Benchmark for SrNiO2 (Cmcm)

Volume: calculated: MACE-MPA-0 (machine-learned potential) 13.91 Å³/atom; PET-OMat-S (machine-learned potential) 14.29 Å³/atom; r²SCAN 13.8 Å³/atom; r2SCAN+rVV10 13.62 Å³/atom; GGA-PBEsol 13.6 Å³/atom; HSE06 13.8 Å³/atom; r2SCAN+U+rVV10 13.64 Å³/atom; GGA-PBE 14.27 Å³/atom; r2SCAN+U 13.82 Å³/atom | experiment: 14.34 Å³/atom (diffraction)